First-principles data

PBEsol run on InGa2Al3P6 (Cm) finished: volume = 21.1 Å³ per atom
MACE-MPA-0+D3(BJ) (machine-learned potential) run on aluminum oxychloride (Pmmn), uniaxially strained by -1% along [100] finished: volume = 15.4 Å³ per atom [observed: unstrained AlOCl (Pmmn): volume 16.71 Å³/atom (diffraction)]
GFN1-xTB (tight binding) run on Sn3Si7 (I-4m2), +0.75% uniaxial strain along [001] finished: volume = 25.0 Å³ per atom
PBE run on Dy-Ni-Ga compound Dy4NiGa12 (Im-3m) finished: volume = 18.6 Å³ per atom